Calculated properties

V2O3(SeO4)2 (C2/c) by HSE06, of the electrons alone, at long wavelengths → birefringence 0.250, refractive index 1.869
tetragonal ordered NaIn0.5Al0.5Te2 (I-4), (1 1 0) surface by r2SCAN+rVV10 → surface energy 0.41 J/m²
monoclinic strontium cobalt oxide (SrCo2O4) (P21/m) by DFT-r2SCAN → volume 11.0 Å³ per atom
monoclinic zinc titanium niobium oxide (ZnTiNb2O8) (P2) by DFT-r2SCAN → volume 11.0 Å³ per atom
monoclinic hafnium zirconium nitride (Hf5ZrN5) (C2/m), dilute solid solution of calcium by DFT-r2SCAN → heat of solution of Ca 0.18 eV, heat of solution of Ca at saturation 0.21 eV, change of volume by one atom of Ca 3.0 Å³
rhombohedral potassium indium oxide (KInO2) (R-3m), (10-14) surface by DFT-r2SCAN → ionization potential 4.50 eV
triclinic W7Sb(P2O7)8 (P-1) by r2SCAN+U → energy of formation -2.30 eV per atom
tetragonal BaPdSn3 intermetallic (I4mm), (1 0 0) surface by DFT-r2SCAN → surface energy 0.62 J/m²
monoclinic TaPd5 intermetallic (C2/m) by DFT-r2SCAN → energy of formation -0.40 eV per atom
orthorhombic barium rhodium antimonide (BaRhSb2) (Cmcm) by r2SCAN+rVV10 → shear modulus 32 GPa, Young's modulus 82 GPa
C5A3 (Ca5Al6O14) by an estimate of Ce³⁺'s light (r2SCAN+U ΔSCF and a learned potential's force constants) → estimated Stokes shift of Ce³⁺ 0.42 eV, estimated width of each of Ce³⁺'s two emission bands at 300 K 261 meV
cubic yttrium magnesium oxide (Y3MgO) (Pm-3m), (1 0 0) surface by DFT-r2SCAN (remark: on the Y2O side of (100), with the saddle 0.06 eV below the gas) → barrier to splitting gaseous H2 in r2SCAN 0 eV
monoclinic Zn3Se2S (Cc) by G0W0@r2SCAN → theoretical excess of the least direct gap over the band gap by G0W0, before the exciton 0.00 eV
SrCa6O(PO4)4 (R-3m) by DFT-r2SCAN → shear modulus 48 GPa, Young's modulus 124 GPa
cubic copper arsenide (Cu3As) (Pm-3m) by DFT-r2SCAN → volume 12.8 Å³ per atom [expt.: Cu3As (P-3c1): volume = 13.48 Å³/atom (diffraction)]
orthorhombic Rh6CuAl5 intermetallic (Cmmm), (1 1 0) surface by DFT-r2SCAN → work function 4.38 eV